First-principles data

Task: estimate the HSEsol result for the (010) surface of Hg2ZnTe3 in Imm2 (13.8 Å film).
Answer: EA 4.41 eV

Task: estimate the PET-OMat-S (machine-learned potential) result for Ni2SiGe in Pmc21.
Answer: K0 148 GPa

Q: What does GGA-PBEsol give for ordered IrAl0.75Ga0.25 in Im-3m?
A: The theoretical density is 14.16 g/cm³, the average nearest-neighbor distance is 2.596 Å, the length of lattice vector a is 5.996 Å, the mean Ga–neighbor distance (8 nearest neighbors) is 2.596 Å and the mean Al–neighbor distance (8 nearest neighbors) is 2.596 Å.

Q: What does GGA-PBEsol give for the (100) face of zirconium oxide in C2/m (6.3 Å film)?
A: The EA is 3.16 eV.
In experiments on ZrO2 (phase not stated), the electron affinity is 2.4 eV.

Task: estimate the PET-OMAD-S (machine-learned potential) result for the Cl_{S} defect in Janus PtSSe in P3m1 (1 in 9) (remark: doubtful: it includes the strain energy of another functional's geometry).
Answer: substitution energy E_sub 0.40 eV

Task: estimate the GGA-PBEsol result for BaSrTe2O6 in Pm.
Answer: enthalpy of formation -2.02 eV atom⁻¹

Task: estimate the GGA-PBEsol result for the (010) face of CdZnSSe in Pmc2_1 (7.0 Å film).
Answer: valence band maximum below the vacuum level 5.77 eV

Q: What does GGA-PBEsol give for WSiC2 in P6_3mc?
A: The lowest optical phonon frequency at Γ (imaginary shown as negative) is 48.98 1/cm.

Q: What does GGA-PBE give for HfTi2N2O in I4mm?
A: The average DOS within approximately ±0.2 eV of the Fermi level is 0.464 states/eV per atom.

Q: What does MACE-MPA-0+D3(BJ) (machine-learned potential) give for BiSbSTe2 in R3m?
A: The elastic stiffness c44 is 26.80 GPa and the ν_VRH is 0.316.

Task: estimate the GGA-PBE result for the Sn_{Al} defect in BaAlSiH in P3m1 (under +0.5% of biaxial strain in the (0001) plane (on the ordered crystal's own axes), 1 in 9).
Answer: length of lattice vector a 4.350 Å, lattice parameter c 5.227 Å, average distance from the dopant site to its nearest neighbor 1.935 Å and relative change in volume per atom 0.795 %

Task: estimate the GGA-PBE result for Rb4AlGa3O8 in P-4m2 (remark: doubtful).
Answer: harmonic average of the effective mass of holes over crystal directions 2.567 m₀

Q: What does GGA-PBEsol give for the N_{O} defect in vanadium dioxide(R) (1 in 16)?
A: The length of lattice vector a is 4.544 Å, the lattice parameter c is 2.802 Å, the mean distance between the dopant and its 3 nearest neighbours is 1.850 Å and the relative change in volume per atom is 0.143 %.

Q: What does GGA-PBEsol give for GeSi7 in Pmm2?
A: The length of lattice vector a is 3.861 Å, the lattice constant b is 7.720 Å and the lattice parameter c is 5.459 Å.

Q: What does GGA-PBEsol give for lithium gallium sulfide in Pmn2_1?
A: The mean atomic volume is 20.3 Å3/atom.
In experiments on LiGaS2 (Pna21), the volume is 19.90 Å³/atom (diffraction).

Q: What does PBE+D3(BJ) give for a two-dimensional (2D) nanosheet of 4H-tin(IV) sulfide (1 layer)?
A: The EA is 5.17 eV.
In experiments on SnS2 (P-3m1), the electron affinity is 4.2 eV.

Q: What does DFT-LDA give for ordered Cd0.75Zn0.25Se in Pmm2?
A: The mean atomic volume is 26.0 Å3/atom.

Q: What does GGA-PBE give for the (010) face of ordered Hf0.5Ti0.5Si2 in Amm2 (7.2 Å film)?
A: The average DOS within approximately ±0.2 eV of the Fermi level is 0.713 states/eV per atom.

Task: estimate the PBE+D3(BJ) result for the neutral Vac_{S} defect (site 2 of 4) in WMo3S4Se4 in P3m1 (36-atom cell).
Answer: calculated energy separation between the highest filled and lowest empty states 0.119 eV

Q: What does GGA-PBEsol give for WTeO6 in P2_1?
A: The mean atomic volume is 13.2 Å3/atom.

Q: What does HSE06@PBE give for the (110) face of fergusonite yttrium niobate in C2/c (4.8 Å film)?
A: The EA is 1.60 eV.

Task: estimate the DFT-LDA result for AgCrSeTe in R3m.
Answer: K0 67 GPa

Q: What does SevenNet-0 (machine-learned potential) give for the neutral O_{i} defect in rutile stannic oxide (24-atom cell, O-rich)?
A: The defect formation energy is 2.33 eV.

Q: What does AM05 give for WC-type tantalum mononitride?
A: The average DOS within approximately ±0.2 eV of the Fermi level is 0.035 states/eV per atom.